Computed values

crystal	space group	functional	result	measured
AgCd	No. 221	PBE	elastic constant C44 45.96 GPa; Drude plasma energy (mean over directions) 9.028 eV; resistivity times mean free path, ρλ (mean over directions) 9.139 10⁻¹⁶ Ω m²; Poisson's ratio (Hill average) 0.401	-
rock-salt LuS	Fm-3m	PBEsol	elastic constant C44 22.51 GPa; Drude plasma energy (mean over directions) 7.418 eV; resistivity times mean free path, ρλ (mean over directions) 9.171 10⁻¹⁶ Ω m²; Poisson's ratio (Hill average) 0.306; longitudinal speed of sound in a polycrystal 4.429 km/s; transverse speed of sound in a polycrystal 2.344 km/s	-
ordered In0.5Ga0.5N	No. 160	PET-OMAD-S (machine-learned potential)	elastic constant C44 57.41 GPa; Poisson's ratio (Hill average) 0.301; Vickers hardness (empirical estimate) 10.25 GPa; longitudinal speed of sound in a polycrystal 6.030 km/s; transverse speed of sound in a polycrystal 3.215 km/s; elastic Debye temperature 449.8 K	-
Ag2CuAl	No. 119	EAM (force field)	elastic constant C44 53.50 GPa; Poisson's ratio (Hill average) 0.361; longitudinal speed of sound in a polycrystal 4.647 km/s; transverse speed of sound in a polycrystal 2.167 km/s; elastic Debye temperature 289.4 K	-
TiMoSi	No. 156	PBEsol	elastic constant C44 48.63 GPa; Drude plasma energy (mean over directions) 3.827 eV; Drude plasma energy (in the basal plane) 3.809 eV; Drude plasma energy (along c) 3.862 eV; resistivity times mean free path, ρλ (mean over directions) 14.46 10⁻¹⁶ Ω m²; resistivity times mean free path, ρλ (in the basal plane) 12.85 10⁻¹⁶ Ω m²	-
fcc elemental lead	-	PBEsol	elastic constant C44 19.77 GPa; Poisson's ratio (Hill average) 0.380; longitudinal speed of sound in a polycrystal 2.359 km/s; transverse speed of sound in a polycrystal 1.040 km/s; elastic Debye temperature 112.4 K	C44 = 14.4 GPa (fcc, single crystal, 298 K), Poisson's ratio = 0.44 (fcc), longitudinal speed of sound = 1960 m/s, or 1.96 km/s (bulk material), transverse speed of sound = 0.7 km/s (isotropic), Debye temperature = 88 K (approximate value)
β-Pd3Mg	-	PBEsol	elastic constant C44 75.35 GPa; Poisson's ratio (Hill average) 0.355; longitudinal speed of sound in a polycrystal 4.768 km/s; transverse speed of sound in a polycrystal 2.262 km/s; elastic Debye temperature 307.9 K	-
In2GaAs2Sb	No. 119	PBEsol	elastic constant C44 32.77 GPa; Poisson's ratio (Hill average) 0.290; Vickers hardness (empirical estimate) 3.922 GPa; longitudinal speed of sound in a polycrystal 3.968 km/s; transverse speed of sound in a polycrystal 2.156 km/s; elastic Debye temperature 235.1 K	-
layered LiCoO2	R-3m	PBEsol	elastic constant C44 62.75 GPa; Poisson's ratio (Hill average) 0.259; longitudinal speed of sound in a polycrystal 7.413 km/s; transverse speed of sound in a polycrystal 4.226 km/s; elastic Debye temperature 702.3 K	Poisson's ratio = 0.24 (pulse-echo ultrasound), longitudinal speed of sound = 6.96 km/s (roughly, at 95% of full density, by pulse-echo ultrasound, on a textured polycrystal), transverse speed of sound = 4.09 km/s (roughly, at 95% of full density, by pulse-echo ultrasound, on a textured polycrystal)
In3P2As	No. 156	PET-OMAD-S (machine-learned potential)	elastic constant C44 25.28 GPa; Poisson's ratio (Hill average) 0.293; Vickers hardness (empirical estimate) 4.433 GPa; longitudinal speed of sound in a polycrystal 4.454 km/s; transverse speed of sound in a polycrystal 2.409 km/s; elastic Debye temperature 269.0 K	-
WGe2Ru	Fm-3m	PBE	elastic constant C44 25.75 GPa; Poisson's ratio (Hill average) 0.409; longitudinal speed of sound in a polycrystal 4.596 km/s; transverse speed of sound in a polycrystal 1.801 km/s; elastic Debye temperature 247.6 K	-
ordered In0.75Al0.25As	No. 115	PBEsol	elastic constant C44 37.82 GPa; Poisson's ratio (Hill average) 0.290; Vickers hardness (empirical estimate) 4.322 GPa; longitudinal speed of sound in a polycrystal 4.315 km/s; transverse speed of sound in a polycrystal 2.345 km/s; elastic Debye temperature 260.4 K	-